Simulation summary

r2SCAN meta-GGA predicts that LiMgN (space group Pnma) has a ρ of 2.43 g/cm³, a decomposition energy (negative if stable) of -63 meV per atom and a cohesive energy per atom of 3.47 eV atom⁻¹. As measured, LiMgN (antifluorite type) has a density of 2.41 g/cm³.
r2SCAN meta-GGA predicts that orthorhombic In₂Lu (space group Cmmm) has a ρ of 9.31 g/cm³, a decomposition energy (negative if stable) of -13 meV per atom, a cohesive energy per atom of 3.52 eV atom⁻¹ and a D(E_F) of 0.40 per eV per atom.
r2SCAN meta-GGA gives hexagonal AsNa₃S₄ (space group P6₃mc) an atomic volume of 27 Å³ per atom.
PBEsol, quasi-harmonic to first order predicts that monoclinic RuSi₂Zr₂ (space group C2/m) has a mean linear thermal expansivity at 300 K calculated with the PBEsol functional of 6.8 10⁻⁶/K, a mean linear CTE (300–1000 K, PBEsol) of 7.4 10⁻⁶/K, a PBEsol Grüneisen parameter γ at 300 K of 1.53 and an isochoric thermal pressure coefficient at 300 K calculated with the PBEsol functional of 3.43 MPa/K.
r2SCAN, from the optical spectrum gives orthorhombic In₄PSr (space group Cmcm) a Drude plasma frequency of 5.05 eV.
phonons alone in PBEsol, at 300 K gives LuMgPdIn4 (space group P4/mmm) a 300 K mean free path of conduction electrons of 14.0 nm.
the static χ⁽²⁾, static, by perturbation theory predicts that triclinic NaI·2H₂O (space group P-1) has a max. static d_eff (all polarizations parallel) of 0.00 pm/V and a static Kurtz–Perry effective NLO coefficient d_KP of 0.00 pm/V.
r2SCAN+rVV10 gives Rb2PdC2 (space group P-3m1) an atomic volume of 26 Å³ per atom. Experiment gives Rb2PdC2 (P-3m1) a volume of 26.30 Å³/atom (diffraction).
r2SCAN meta-GGA predicts that cubic O₃RaZr (space group Pm-3m) has an atomic volume of 15 Å³ per atom.
DFT (PBEsol) predicts that orthorhombic CeSi₅ (space group Immm) has a phonon-limited (1/ρ)(dρ/dT) at T = 300 K of 0.39 % per K.
PBEsol, quasi-harmonic to first order predicts that tetragonal GaGeSn₈ (space group I-4) has a mean linear thermal expansivity at 300 K calculated with the PBEsol functional of 5.7 10⁻⁶/K, a mean linear CTE (300–1000 K, PBEsol) of 6.2 10⁻⁶/K, a PBEsol Grüneisen parameter γ at 300 K of 0.59 and an isochoric thermal pressure coefficient at 300 K calculated with the PBEsol functional of 0.74 MPa/K.
r2SCAN meta-GGA gives triclinic Ca₃K₂O₁₀Si₃ (space group P-1) a high-frequency dielectric constant of 2.76, a lowest optical phonon frequency ω_opt(Γ) of 51 cm^-1, a highest phonon frequency at Γ with the non-analytical term correction of 1114 cm^-1 and an average frequency of the IR-active modes of 191 cm^-1.
r2SCAN+rVV10 gives orthorhombic AgBiBr₄ (space group Imma) an average electron effective mass of 0.57 m₀.
an independent-particle absorption spectrum (r2SCAN+rVV10, shifted to HSE06's gap) gives monoclinic Br₆Cu₆S₁₀W₅ (space group Cm) an optical anisotropy Δn (589 nm) of 0.503, a n(589 nm) of 2.92 and a calculated absorption onset offset E_onset − E_g of 0.48 eV.
DFT (PBE) gives rhombohedral Cu₂NaSi (space group R-3m) a total magnetic moment per atom of 0.0 Bohr magnetons per atom.
r2SCAN+rVV10 gives orthorhombic Br₂CsInS (space group Pmc2₁) an atomic volume of 34 Å³ per atom.